Computed values

Q: What does LDA give for Pd5Sn (space group Pmmn)?
A: The computed bandgap energy is 0.00 eV.

Task: estimate the PBEsol+D3(BJ) result for the bismuth selenide Bi2Se3 (space group No. 12).
Answer: computed bandgap energy 0.39 eV
Experiment gives Bi2Se3 (tetradymite, R-3m) a band gap of 0.27 eV (298 K).

Q: What does BEEF-vdW give for Y3Se2S2 (space group No. 12)?
A: The computed bandgap energy is 0.00 eV.

Task: estimate the HSE result for Bi3SbTe6 (space group R-3m) (at 4 GPa).
Answer: computed bandgap energy 0.45 eV

Q: What does evGW0@r²SCAN give for V2LiNaSe3S (space group No. 12) (+3% (001) biaxial strain, out-of-plane dimension fixed)?
A: The computed bandgap energy is 0.69 eV.

Task: estimate the GGA-PBEsol result for zincblende BeS (space group No. 216) (under biaxial strain of +2% in the (001) plane).
Answer: computed bandgap energy 2.66 eV
As measured, unstrained BeS (F-43m) has a band gap of 5.5 eV.

Task: estimate the sX-LDA result for Pb7STe6 (space group No. 12).
Answer: computed bandgap energy 0.82 eV

Q: What does GGA-PBEsol give for ZrPdAuIn (space group F-43m) (+1% biaxial strain in the (111) plane)?
A: The computed bandgap energy is 0.00 eV.

Task: estimate the PBE0 result for BiCuRb2Cs3Sb (space group No. 160) (at a pressure of 6 GPa).
Answer: computed bandgap energy 2.32 eV

Task: estimate the revM06 result for Cd4As3P5 (space group No. 1).
Answer: computed bandgap energy 3.27 eV

Task: estimate the HSE result for MgLaNi2In2 (space group P-3m1).
Answer: computed bandgap energy 0.00 eV

Task: estimate the vdW-DF2 result for the hafnium tin selenide Hf2Sn3Se10 (space group No. 12) (under biaxial strain of -1.5% in the (001) plane).
Answer: computed bandgap energy 0.00 eV

Task: estimate the GW (G0W0@HSE06) result for Al4TeSe5 (space group C2).
Answer: computed bandgap energy 2.14 eV

Q: What does GGA-PBEsol give for the titanium manganese cobalt antimonide Ti2MnCoSb2 (space group No. 160)?
A: The computed bandgap energy is 0.00 eV.

Q: What does r²SCAN+D3(BJ) give for C6H16B2Cl4N2 (space group No. 2) (under biaxial strain of +3% in the (001) plane)?
A: The computed bandgap energy is 6.45 eV.

Q: What does LDA give for the lithium silver carbide LiAgC2 (space group No. 187) (under biaxial strain of -3% in the (0001) plane)?
A: The computed bandgap energy is 1.11 eV.

Task: estimate the HISS result for the barium strontium oxide BaSrO2 (space group No. 123).
Answer: computed bandgap energy 4.17 eV

Task: estimate the r²SCAN result for Mg2AgO6I (space group R3) (R3 order with 100% unlike pairs).
Answer: computed bandgap energy 1.17 eV

Task: estimate the HSE06+D3(BJ) result for the nickel sulfide NiS2 (space group No. 186) (-2.4% [11-20] uniaxial strain).
Answer: computed bandgap energy 0.00 eV
Experimentally, unstrained NiS2 (vaesite, Pa-3) has a band gap of 0.27 eV (300 K, approximate value).

Task: estimate the QSGW result for Al2ZnO4 spinel (space group No. 227) ([001]–[110] shear strain: +4.5%).
Answer: computed bandgap energy 7.76 eV

Task: estimate the GGA-PBEsol result for In2BSbAs2 (space group No. 44) (+0.5% [100] uniaxial strain).
Answer: computed bandgap energy 0.00 eV

Q: What does HSE give for the Ir-Pt-Ni-Al compound IrPtNi2Al4 (space group No. 107) (+3% [110] uniaxial strain)?
A: The computed bandgap energy is 0.00 eV.

Q: What does r²SCAN give for the strontium hafnium iron oxide Sr2HfFeO6 (space group No. 225)?
A: The computed bandgap energy is 0.00 eV.

Task: estimate the GW (G0W0@PBE) result for TaCaNO2 (space group No. 123).
Answer: computed bandgap energy 1.21 eV
Experimentally, TaCaNO2 (orthorhombic perovskite, Pnma) has a band gap of 2.47 eV (powder, UV-vis diffuse reflectance).

Q: What does HSE give for NbTa2Ge2Si4 (space group Fmm2)?
A: The computed bandgap energy is 0.00 eV.

Q: What does SCAN give for CaNiF6 (space group R-3) (+3.6% biaxial strain in the (11-20) plane)?
A: The computed bandgap energy is 2.57 eV.

Q: What does GGA-PBEsol give for the Pt-Hg compound Pt3Hg5 (space group No. 65) (lattice parameters set to Pt3Ag5 values)?
A: The computed bandgap energy is 0.00 eV.

Task: estimate the vdW-DF-C09 result for the palladium nickel tin antimonide Pd3NiSn2Sb6 (space group No. 148) (under biaxial strain of +1.5% in the (10-10) plane).
Answer: computed bandgap energy 0.00 eV

Q: What does HSE give for the Nb-V-Pd compound NbVPd6 (space group No. 187)?
A: The computed bandgap energy is 0.00 eV.

Task: estimate the r²SCAN0 result for SnSi4O9 (space group No. 5) (at a pressure of 4.5 GPa).
Answer: computed bandgap energy 5.29 eV

Task: estimate the evGW0@r²SCAN result for MgCN2 (space group No. 166) (-1% [0001] uniaxial strain).
Answer: computed bandgap energy 6.65 eV

Task: estimate the LDA result for the Ru-Cu compound RuCu5 (space group No. 123).
Answer: computed bandgap energy 0.00 eV